Computed values

Within SCAN, WSTe (P-6m2, no. 187) (uniaxial strain ∥ [11-20]: +3.6%) (remark: doubtful: it includes the strain energy of another functional's geometry) is found to have an energy relative to the unstrained structure of 8.293 meV/atom.
Zr4CoNi3Si4 (Pm, no. 6) was studied in MACE-MPA-0 (machine-learned potential) (remark: without LO-TO splitting), where its top zone-centre optical mode equals 375 cm⁻¹.
Within PBEsol, Cd2Zn3S3Te2 (R3m, no. 160) ((11-20) biaxial strain, ε = -0.5%) is found to have a c lattice constant of 50.83 Å, a mass density of 5.203 g/cm3, a mean nearest-neighbour distance of 2.430 Å, a minimum first-shell coordination distance d_min of Cd of 2.489 Å, a maximum first-shell Cd–neighbour separation r_max of 2.784 Å and an out-of-plane strain normal to (11-20) of 0.538 %.
Within PET-OMat-S+D3(BJ) (machine-learned potential), Ru4Ge3Si (R3, no. 146) ((0001) biaxial strain, ε = +2%) is found to have a cell volume per atom of 14.2 Å³ per atom.
Within PBE+D3, Na2Be3S4 (P-6m2) (+2.4% biaxial strain in the (0001) plane) is found to have a CBM effective mass of 0.59 m₀.
In2GaAlAs4 (Pm, no. 6) ((001) biaxial strain, ε = -1%) was studied in SevenNet-0 (machine-learned potential), where its cell volume per atom equals 26.3 Å³ per atom.
Within PBEsol, GaAl2As3 (P3m1, no. 156) ((0001) biaxial strain, ε = +2.4%) is found to have a min. optical phonon freq. at Γ (imag. as negative) of 58.66 cm⁻¹.
NiIn2 (Fm-3m, no. 225) was studied in r²SCAN (remark: without LO-TO splitting), where its top zone-centre optical mode equals 179 cm⁻¹.
Within PBE, CuGaSiO4 (Cc, no. 9) is found to have a CBM effective mass of 1.42 m₀.
Within PBEsol, Pd3NiSi4 (R3, no. 146) is found to have a DOS within ~0.2 eV of EF of 0.348 states/eV per atom.
Within LDA, NbP (P-6m2) (-2.25% biaxial strain in the (10-10) plane) is found to have a cell volume per atom of 15.0 Å³ per atom.
Measurements on CdF2 (Fm-3m) find a smallest direct gap of 8.7 eV. fluorite cadmium difluoride was studied in HSE06@PBE, where its calculated minimum direct band gap equals 5.614 eV.
CdHgSe2 (P3m1, no. 156) (uniaxial strain ∥ [1-100]: +2.4%) was studied in Stillinger-Weber (force field), where its cell volume per atom equals 28.2 Å³ per atom.
In2GeSiO7 (Cm, no. 8) ((001) biaxial strain, ε = -3%) was studied in HSE06@PBE, where its calculated bandgap energy equals 4.25 eV.
GeSi3C6 (Cm) was studied in PBEsol+D3, where its DOS within ~0.2 eV of EF equals 0.163 states/eV per atom.
Within PET-MAD-S 1.6 (machine-learned potential), In4PAs2Sb (Pm, no. 6) is found to have a bulk modulus B0 of 54 GPa.
Within PBE+D3(BJ), MoSSe (P3m1, no. 156) ((0001) biaxial strain, ε = +0.75%) is found to have an orientationally averaged effective hole mass (harmonic average) of 0.805 m₀, an energy relative to the unstrained structure of 1.442 meV/atom and a mean in-plane normal stress in the tension-positive convention of 1.830 GPa.
Ba2RuCrO6 (I4/mmm, no. 139) was studied in r²SCAN, where its net magnetic moment μ equals 0.00 μB/atom.
GeSi5N8 (I-4, no. 82) (+1.5% [110] uniaxial strain, lateral dimensions fixed) was studied in GFN1-xTB (tight binding) (remark: doubtful), where its orientationally averaged effective hole mass (harmonic average) equals 2.360 m₀.
Within PBEsol, AuSn2 (Fm-3m, no. 225) is found to have a DOS within ~0.2 eV of EF of 0.538 states/eV per atom.
indium monophosphide (shear strain of +2.4% between the [110] and [001] directions) was studied in r²SCAN, where its energy relative to the unstrained structure equals 2.125 meV/atom and its shearing stress equals 1.101 GPa.
Within PET-OMat-S (machine-learned potential), Ru2CoNiSi8 (Cm) (-3% uniaxial strain along [001]) is found to have a cell volume per atom of 13.8 Å³ per atom.
SiSn (P-3m1, no. 164) was studied in PBE, where its min. optical phonon freq. at Γ (imag. as negative) equals 52.51 cm⁻¹.
Within PET-OMAD-S (machine-learned potential), PbGe2SiO8 (Cmm2, no. 35) is found to have a cell volume per atom of 10.1 Å³ per atom.